Computed values

DFT-PBEsol gives Hf2ZrSi3N8 [P1] a mean electron mass of 1.02 m_e. DFT-PBEsol gives a two-dimensional crystal of AgBiCl4 (on the lattice of NaBiCl4) a mean distance to the nearest neighbour of 2.698 Å, a height between the outermost atoms of 3.162 Å and a mean distance from the Ag site to its 6 nearest neighbours of 2.793 Å. DFT (r2SCAN) predicts that NbW [R-3m] has a density of states within about 0.2 eV of the Fermi level of 1.061 states/eV per atom and a mean Fermi velocity of 5.118 10⁵ m/s. DFT (r2SCAN) gives TiMoGe4 [P2/c] (on the lattice of TiMoSi4) a mean distance to the nearest neighbour of 2.510 Å and a mean distance from the Ge site to its first shell of neighbours of 2.731 Å. BLYP predicts that triphylite (LiFePO4) (+1.5% uniaxial strain along [100]) (remark: not the ground state) has a largest spin moment on one atom of 3.609 μB. Experimentally, unstrained LiFePO4 (olivine, orthorhombic, Pnma) has an ordered moment of 4.09 μB (for Fe, quoted from earlier work). PBE+D3(BJ) gives W4Se5Te3 [Cm] (+3.6% shear strain between [100] and [010]) an energy relative to the unstrained cell of 2.381 meV/atom and a shear stress of 0.958 GPa. DFT (LDA) predicts that Bi2Te3 [R-3m] has an energy of formation of -0.22 eV/atom. Experiment gives Bi2Te3 (R-3m) a formation enthalpy of -77.4 kJ/mol (298 K). PET-OMAD-S+D3(BJ) (machine-learned potential) predicts that γ-CuCl (+1.5% uniaxial strain along [110]) (remark: without LO-TO splitting) has a top optical phonon of 196 cm-1. When unstrained CuCl (F-43m) is measured, the highest zone-centre phonon is 173 cm⁻¹ (single crystal, 80 K, Raman). DFT-PBEsol predicts that Tl4PtNiH4 [P4/mmm] has a density of 11.31 g/cm³, a mean distance to the nearest neighbour of 1.959 Å, a lattice constant a of 3.545 Å, a lattice constant c of 12.56 Å and a mean distance from the Tl site to its first shell of neighbours of 2.792 Å. rSCAN gives LiAg2Al [Fm-3m] an energy of formation of -0.23 eV/atom. PBE+D3 gives In2GaAlO6 [P-6m2] a mean electron mass of 0.24 m_e. DFT (r2SCAN) predicts that a sheet of CrTe2 (+1.6% uniaxial strain along a shortest lattice vector) has a density of states within about 0.2 eV of the Fermi level of 0.404 states/eV per atom, a spin polarisation near the Fermi level of 50.92 % and a largest spin moment on one atom of 2.994 μB. DFT-PBEsol predicts that InAlGa2As2Bi2 [Pm] (+1.2% shear strain between [001] and [010]) has a mean distance to the nearest neighbour of 2.554 Å, a shortest distance from Al to its first shell of neighbours of 2.474 Å and a longest distance from Al to its first shell of neighbours of 2.730 Å. HSE06@PBE predicts that Ba2CdB6O12 [R-3] (+1.5% shear strain between [1-100] and [0001]) has a calculated smallest direct gap of 6.378 eV. SCAN predicts that PbVO3 [P4mm] (spins alternating (001) planes) has a net moment of 0.00 μB/atom. DFT-PBEsol predicts that Ni6GeSi [P4/mmm] (remark: doubtful) has a density of states within about 0.2 eV of the Fermi level of 0.462 states/eV per atom. PET-MAD-S 1.6 (machine-learned potential) gives In2GaP3 [I-4m2] a lowest optical phonon at the zone centre (negative if imaginary) of 67.31 cm⁻¹. DFT-PBE predicts that hexagonal close-packed Tm (-3% biaxial strain in the (0001) plane) (remark: doubtful: the result may have an error that comes from the set-up or the analysis) has a density of states within about 0.2 eV of the Fermi level of 10.28 states/eV per atom, a mean Fermi velocity of 0.381 10⁵ m/s and a spin polarisation near the Fermi level of -92.97 %. DFT (r2SCAN) gives Pb6SeTe5 [P-3m1] (+2% uniaxial strain along [11-20], other dimensions held) (remark: doubtful) a hole mass (harmonic mean over directions) of 0.136 m_e. GLLB-SC predicts that SrZnO2 [P3m1] (at 0.5 GPa) (remark: doubtful) has a hole mass (harmonic mean over directions) of 2.659 m_e. PET-OMat-S (machine-learned potential) gives HfSiC2 [R3m] (+2.25% shear strain between [11-20] and [1-100]) an energy relative to the unstrained cell of 1.845 meV/atom and a shear stress of 2.042 GPa. DFT-PBE predicts that BeZn3Te4 [Cc] has a density of 5.396 g/cm³, a mean distance to the nearest neighbour of 2.561 Å, a lattice constant a of 14.80 Å, a lattice constant b of 8.549 Å, a lattice constant c of 7.382 Å and a β of the conventional cell of 109.4 °. LAK predicts that LiAg2PS4 [I-42m] (remark: doubtful: it includes the strain energy of another functional's geometry) has an energy of formation of -0.58 eV/atom. DFT-PBEsol gives RuNbO4 [I-4m2] an energy of formation of -1.84 eV/atom.